DFT results

(312) Hf2 Sc2 Si3 Ta1 surface [Cmcm]; DFT (PBEsol); WF: 3.70 eV
Al1 As1 Si2 Te6 [R3]; r2SCAN meta-GGA; V/N: 30.7 Å³/atom
O5 Ti1 Tl2 [C2/m]; HSE06 hybrid DFT; ΔH_f: -1.56 eV atom⁻¹
2H delafossite CuCoO2; r2SCAN meta-GGA; V/N: 9.8 Å³/atom; vs experiment: CuCoO2 (R-3m): volume = 10.05 Å³/atom (diffraction)
Fe1 O4 Ta1 [I4_1md]; r²SCANh; maximum local magnetic moment: 4.00 Bohr magnetons; saturation magnetisation μ_0M_s: 0.00 T; energy advantage of parallel spin alignment over the best alternative arrangement: -95 meV per magnetic atom; vs experiment: Fe1 O4 Ta1 (P42/mnm): ordered moment = 2.96 μB (for Fe, 77 K)
(0001) Li2 Mo3 N10 Si2 Ta2 surface [R3m]; DFT (PBEsol); surface formation energy: 0.01 J/m²
Ni26Pt5AuSnGe30B [Pm]; r2SCAN meta-GGA; ρ: 9.32 g cm⁻³; energy relative to competing phases: 42 meV/atom; cohesive energy of the solid: 4.61 eV atom⁻¹; density of states at the Fermi level: 0.28 per eV per atom
Ba3 Ge1 O1 [Pnma]; the study of doping limits (r²SCAN, against HSE06's band edges); p-type doping limit relative to the valence band maximum: -0.38 eV
Cl1 F3 Ge2 [P2_12_12_1]; r²SCAN+rVV10; self-trapping energy E_ST of a hole: 1.26 eV; position of the hole polaron level relative to the valence band edge: 3.20 eV
Hf5 Pd16 Sc1 Si7 [P4/mmm]; r2SCAN meta-GGA; ρ: 10.59 g cm⁻³; energy relative to competing phases: 57 meV/atom; cohesive energy of the solid: 5.45 eV atom⁻¹; density of states at the Fermi level: 0.39 per eV per atom
Ga4 P3 Sb1 [Pmn2_1]; r²SCAN+rVV10; ρ: 4.68 g cm⁻³; energy relative to competing phases: 42 meV/atom; cohesive energy of the solid: 3.59 eV atom⁻¹
Ca2Re3O12 [C2/c]; r2SCAN meta-GGA; magnetic moment per atom: 0.06 Bohr magnetons per atom
C2 Nb3 Sn2 [R-3m]; DFT (PBEsol); ΔH_f: -0.44 eV atom⁻¹
(100) N3 Sr2 Ta1 surface [Cmc2_1]; r2SCAN meta-GGA (remark: on (100), with the saddle 0.11 eV below the gas); H2 dissociation barrier starting from the gas-phase molecule at the r2SCAN level: 0 eV
Te2 Zr3 [I4/mmm]; optB86b-vdW; ρ: 7.01 g cm⁻³; energy relative to competing phases: 54 meV/atom; density of states at the Fermi level: 0.56 per eV per atom
Ni2In2O7 [P-1]; r2SCAN meta-GGA; modulus of rigidity: 40 GPa; Young's modulus (Y): 108 GPa